{"formula": "Al4As2Se3", "sg": "Cm", "xc": "r2SCAN+rVV10", "calculated minimum direct energy gap [eV]": 1.96}
{"formula": "Mn₂MoF₇", "sg": "No. 5", "xc": "DFT (r2SCAN)", "calculated minimum direct energy gap [eV]": 2.91, "calculated electronic band gap Eg with SOC included [eV]": 2.83}
{"formula": "EuYBiAuO₆", "sg": "No. 1", "xc": "DFT (r2SCAN)", "calculated minimum direct energy gap [eV]": 0.23}
{"formula": "FeGa₃O₆", "sg": "No. 187", "lab value": "Ga1.5Fe0.5O3 (alloy, C2/m): smallest direct gap = 3.68 eV (film, doped, optical transmission)", "xc": "hybrid DFT (HSE06)", "calculated minimum direct energy gap [eV]": 3.25}
{"formula": "PdTiO₄", "sg": "No. 65", "xc": "r2SCANh", "calculated minimum direct energy gap [eV]": 0.92, "calculated density [g/cc]": 5.82, "decomposition energy (negative if stable) [meV/atom]": 34}
{"formula": "TlRuO4", "sg": "P21/c", "xc": "hybrid DFT (HSE06)", "calculated minimum direct energy gap [eV]": 1.76, "calculated density [g/cc]": 8.52}
{"formula": "Y2CdS4", "sg": "I-4m2", "xc": "hybrid DFT (HSE06)", "calculated minimum direct energy gap [eV]": 1.89}
{"formula": "MnAl4O8", "sg": "P21/c", "xc": "hybrid DFT (HSE06)", "calculated minimum direct energy gap [eV]": 2.90, "calculated density [g/cc]": 4.33, "decomposition energy (negative if stable) [meV/atom]": 30}